With DFT-HSE06, we obtain for KIn4 [I4/mmm] a wavenumber of the lowest-lying optical phonon at the Brillouin zone centre (negative if imaginary) of 39.20 1/cm.

Calculations on orthorhombic yttrium orthoaluminate (YAlO3) [Imma] (-3% [100] uniaxial strain) with r2SCAN+D3(BJ) yield a wavenumber of the lowest-lying optical phonon at the Brillouin zone centre (negative if imaginary) of 85.18 1/cm, a mean electronic dielectric constant ε∞ of 3.941 and a direction-averaged n(0) of 1.985. Experiment gives unstrained YAlO3 (Pnma) a refractive index of 1.95 (298 K, Ce-activated). Experiment gives unstrained YAlO3 (orthorhombic distorted perovskite (Pbnm), Pnma) an electronic permittivity of 3.625 (single crystal, along b, 300 K, spectroscopic ellipsometry).

With EAM (force field), we obtain for tetragonal intermetallic AlTiPt6 [P4/mmm] a wavenumber of the lowest-lying optical phonon at the Brillouin zone centre (negative if imaginary) of 67.56 1/cm.

Calculations on tetragonal intermetallic TiTa2Nb3 [P4/mmm] (-3% [110] uniaxial strain) with DFT-r2SCAN yield a wavenumber of the lowest-lying optical phonon at the Brillouin zone centre (negative if imaginary) of 46.19 1/cm.

With DFT-PBEsol, we obtain for SrPdTe [P-6m2] a wavenumber of the lowest-lying optical phonon at the Brillouin zone centre (negative if imaginary) of 60.11 1/cm.

Calculations on tetragonal ordered Hf0.5Ti0.5O2 [I4_1md] (+1.2% [001] uniaxial strain) with PET-OMat-S+D3(BJ) (machine-learned potential) yield a wavenumber of the lowest-lying optical phonon at the Brillouin zone centre (negative if imaginary) of 59.68 1/cm.

With DFT-PBEsol, we obtain for tetragonal intermetallic NbCoGa2 [P4/mmm] (-1% [100] uniaxial strain) a wavenumber of the lowest-lying optical phonon at the Brillouin zone centre (negative if imaginary) of 122.4 1/cm.

With SevenNet-l3i5 (machine-learned potential), we obtain for rhombohedral In3B2As5 [R3m] a wavenumber of the lowest-lying optical phonon at the Brillouin zone centre (negative if imaginary) of 19.17 1/cm.

Calculations on tetragonal Sr2SeH2 [I4/mmm] (+2.25% [110]/[001] shear strain) with DFT (LDA) yield a wavenumber of the lowest-lying optical phonon at the Brillouin zone centre (negative if imaginary) of 102.9 1/cm, a mean electronic dielectric constant ε∞ of 5.350 and a direction-averaged n(0) of 2.313.

With DFT-PBEsol, we obtain for hexagonal Ti4InSnC2 (titanium indium tin carbide) [P-6m2] a wavenumber of the lowest-lying optical phonon at the Brillouin zone centre (negative if imaginary) of 69.04 1/cm, a phonon resistivity ρph perpendicular to c at T = 300 K of 12.96 μΩ-cm, a c-axis resistivity due to electron-phonon scattering at 300 K of 36.98 μΩ-cm, a λep of 0.192 and an electronic mean free path ℓ at 300 K of 11.30 nm.

With DFT-PBEsol, we obtain for orthorhombic ordered Mg0.4Zn0.6Se0.8Te0.2 [Imm2] (8 GPa) a wavenumber of the lowest-lying optical phonon at the Brillouin zone centre (negative if imaginary) of 12.68 1/cm, a mean electronic dielectric constant ε∞ of 6.456 and a direction-averaged n(0) of 2.541.

Calculations on tetragonal W2NbB2 (tungsten niobium boride) [P4/mbm] with SevenNet-0 (machine-learned potential) yield a wavenumber of the lowest-lying optical phonon at the Brillouin zone centre (negative if imaginary) of 77.79 1/cm.

With DFT-r2SCAN, we obtain for tetragonal ordered Zn0.5Cd0.5O [P4/mmm] (+1.2% [001] uniaxial strain) a wavenumber of the lowest-lying optical phonon at the Brillouin zone centre (negative if imaginary) of -127.5 1/cm.

With DFT-HSE06, we obtain for orthorhombic intermetallic NbNi5 [Cmmm] a wavenumber of the lowest-lying optical phonon at the Brillouin zone centre (negative if imaginary) of 159.4 1/cm.

With DFT-PBEsol, we obtain for hexagonal PdInO2 (palladium indium oxide) [P6_3/mmc] a wavenumber of the lowest-lying optical phonon at the Brillouin zone centre (negative if imaginary) of 41.86 1/cm.

With rigid-ion Morse (force field), we obtain for rhombohedral CaAl2TiO6 (calcium aluminum titanium oxide) [R-3] a wavenumber of the lowest-lying optical phonon at the Brillouin zone centre (negative if imaginary) of 172.4 1/cm.